- SnGeTe2 (C2): PBE0 (remark: doubtful) theoretical largest energy gap near the Fermi level 1.218 eV, theoretical gap between the highest occupied and lowest unoccupied levels 1.218 eV
- rhombohedral In2CrAlO6 (R3, no. 146), substitutional fluorine on the oxygen site (site 2 of 2), dopant: F, 16.7%: HSE06 theoretical largest energy gap near the Fermi level 1.295 eV, theoretical gap between the highest occupied and lowest unoccupied levels 1.141 eV, cell spin magnetic moment 4 μ_B, largest atomic spin magnetic moment 3.271 μ_B
- cubic perovskite SrSiO3, substitutional selenium on the oxygen site, 1 out of 24: N12-SX theoretical largest energy gap near the Fermi level 4.009 eV, theoretical gap between the highest occupied and lowest unoccupied levels 4.009 eV
- Cs4SrSn3Se9 (R3), neutral O interstitial, 34-atom cell: r2SCAN theoretical largest energy gap near the Fermi level 1.960 eV, theoretical gap between the highest occupied and lowest unoccupied levels 1.960 eV
- Mg2GaPN4 (Pmn21), Cu substituting for Mg, 25% Cu: optPBE-vdW theoretical largest energy gap near the Fermi level 1.936 eV, theoretical gap between the highest occupied and lowest unoccupied levels 0.000 eV
- orthorhombic ordered Na2AgP0.5Sb0.5 (Amm2, no. 38), substitutional silicon on the antimony site, 1 out of 4: PBEsol (remark: doubtful: the moment doesn't fit the electron count, so bands are partly filled on this k-mesh) theoretical largest energy gap near the Fermi level 0.330 eV, theoretical gap between the highest occupied and lowest unoccupied levels 0.000 eV
- monoclinic Na2CdPbO4 (P2/m, no. 10), substitutional bismuth on the lead site, 1 out of 4: HSE06 (remark: doubtful: the cell isn't fully relaxed) theoretical largest energy gap near the Fermi level 0.840 eV, theoretical gap between the highest occupied and lowest unoccupied levels 0.331 eV, cell spin magnetic moment 1 μ_B, largest atomic spin magnetic moment 0.209 μ_B
- triclinic CsMnTe2 (P-1, no. 2), substitutional cadmium on the manganese site, 1 out of 8: PBE0 theoretical largest energy gap near the Fermi level 0.611 eV, theoretical gap between the highest occupied and lowest unoccupied levels 0.000 eV, cell spin magnetic moment 3 μ_B, largest atomic spin magnetic moment 4.229 μ_B
- Cd2Zn3Se5 (Cm): HSE06 theoretical largest energy gap near the Fermi level 1.866 eV, theoretical gap between the highest occupied and lowest unoccupied levels 1.866 eV
- orthorhombic Ga3NP2 (Imm2, no. 44), neutral gallium-on-phosphorus antisite, 30-atom host supercell: HSE06 theoretical largest energy gap near the Fermi level 0.835 eV, theoretical gap between the highest occupied and lowest unoccupied levels 0.835 eV
- monoclinic LiTiP2O7 (P21, no. 4), substitutional silicon on the phosphorus site (site 2 of 2), 1 out of 8: B3LYP theoretical largest energy gap near the Fermi level 2.849 eV, theoretical gap between the highest occupied and lowest unoccupied levels 0.571 eV, cell spin magnetic moment 3 μ_B, largest atomic spin magnetic moment 0.760 μ_B
- monoclinic ordered AlAs0.8Sb0.2 (Cm, no. 8), substitutional germanium on the arsenic site (site 2 of 2), 1 out of 12: r2SCAN theoretical largest energy gap near the Fermi level 1.309 eV, theoretical gap between the highest occupied and lowest unoccupied levels 0.000 eV
- w-BN (P63mc, no. 186), substitutional gallium on the boron site, 1 out of 36: LDA theoretical largest energy gap near the Fermi level 4.930 eV, theoretical gap between the highest occupied and lowest unoccupied levels 4.930 eV [lab value: undoped BN (h-BN, P63/mmc): band gap = 5.9 eV (approximate)]
- H4Mn2P2SO9 (P1), far pair: GW (G0W0 from r²SCAN) (remark: not the ground state; doubtful) theoretical largest energy gap near the Fermi level 2.654 eV
- monoclinic TlGe3SbTe5 (Cm, no. 8): LC-ωPBE theoretical largest energy gap near the Fermi level 4.138 eV, theoretical gap between the highest occupied and lowest unoccupied levels 4.138 eV
- monoclinic Ba2Cu2SSe2 (C2/m, no. 12): HSE06 theoretical largest energy gap near the Fermi level 2.027 eV, theoretical gap between the highest occupied and lowest unoccupied levels 2.027 eV
- monoclinic Cd2Hg2Zn3Te7 (Cm, no. 8), substitutional arsenic on the tellurium site (site 2 of 7), 1 out of 21: HSE06 (remark: doubtful) theoretical largest energy gap near the Fermi level 0.942 eV
- tetradymite-type Bi2Se2Te: r²SCAN+D3(BJ)-ATM theoretical largest energy gap near the Fermi level 1.015 eV, theoretical gap between the highest occupied and lowest unoccupied levels 1.015 eV [lab value: Bi2Se2Te (alloy, R-3m): band gap = 0.25 eV (ARPES at 10-80 K)]
- delafossite CuAlO2 (R-3m, no. 166): HSE06 theoretical largest energy gap near the Fermi level 3.493 eV, theoretical gap between the highest occupied and lowest unoccupied levels 3.493 eV
- monoclinic ordered Sc0.5In0.5N (C2/c, no. 15), neutral scandium-on-indium antisite, 32-atom host supercell: r2SCAN theoretical largest energy gap near the Fermi level 1.920 eV, theoretical gap between the highest occupied and lowest unoccupied levels 1.920 eV
- rhombohedral Al7P6As (R3m, no. 160), neutral phosphorus vacancy (site 5 of 6), 56-atom host supercell: PBEsol0 (remark: doubtful) theoretical largest energy gap near the Fermi level 0.705 eV, cell spin magnetic moment 0.500 μ_B, largest atomic spin magnetic moment 0.042 μ_B
- orthorhombic ordered PbSe0.25Te0.75 (Pmmm, no. 47), substitutional bismuth on the lead site (site 2 of 3), 1 out of 16: r2SCAN theoretical largest energy gap near the Fermi level 0.450 eV, theoretical gap between the highest occupied and lowest unoccupied levels 0.000 eV
- monoclinic ordered In0.25Ga0.75P0.75As0.25 (Cm, no. 8), substitutional silicon on the phosphorus site (site 2 of 4), 1 out of 12: HSE06 theoretical largest energy gap near the Fermi level 1.569 eV, theoretical gap between the highest occupied and lowest unoccupied levels 0.000 eV
- tetragonal Zn2SnSe4 (I-42m, no. 121): HSE06 theoretical largest energy gap near the Fermi level 2.055 eV, theoretical gap between the highest occupied and lowest unoccupied levels 2.055 eV
- scheelite-type CaMoO4 (I41/a, no. 88), substitutional strontium on the calcium site, 1 out of 4: CAM-B3LYP theoretical largest energy gap near the Fermi level 8.158 eV, theoretical gap between the highest occupied and lowest unoccupied levels 8.158 eV [lab value: undoped CaMoO4 (I41/a): band gap = 3.87 eV (powder, optical band gap)]
- monoclinic Cd5ZnS5Se (Cm, no. 8): HSE06 theoretical largest energy gap near the Fermi level 2.071 eV, theoretical gap between the highest occupied and lowest unoccupied levels 2.071 eV
- tetragonal ordered In0.375Ga0.125Al0.5N (P-4, no. 81): DSH theoretical largest energy gap near the Fermi level 3.356 eV, theoretical gap between the highest occupied and lowest unoccupied levels 3.356 eV
- orthorhombic ordered Ga0.875Al0.125P0.75As0.25 (Cmm2, no. 35), substitutional silicon on the arsenic site, 1 out of 4: PBEsol theoretical largest energy gap near the Fermi level 0.974 eV, theoretical gap between the highest occupied and lowest unoccupied levels 0.000 eV
- monoclinic Ag2CdSnS3Se (Cm, no. 8): HSE06 theoretical largest energy gap near the Fermi level 1.148 eV, theoretical gap between the highest occupied and lowest unoccupied levels 1.148 eV
- orthorhombic SrTiO3 (Imma, no. 74): HSE06 theoretical largest energy gap near the Fermi level 3.382 eV, theoretical gap between the highest occupied and lowest unoccupied levels 3.382 eV [lab value: SrTiO3 (perovskite): band gap = 3.2 eV (approximate value)]
- trigonal RbLiTeCl6 (P312, no. 149), neutral chlorine vacancy, 27-atom host supercell: HSE06 theoretical largest energy gap near the Fermi level 1.728 eV, theoretical gap between the highest occupied and lowest unoccupied levels 1.728 eV, cell spin magnetic moment 1 μ_B, largest atomic spin magnetic moment 0.387 μ_B
- monoclinic ordered Mg0.5Cd0.5Se0.25Te0.75 (C2, no. 5): AM05 theoretical largest energy gap near the Fermi level 1.168 eV, theoretical gap between the highest occupied and lowest unoccupied levels 1.168 eV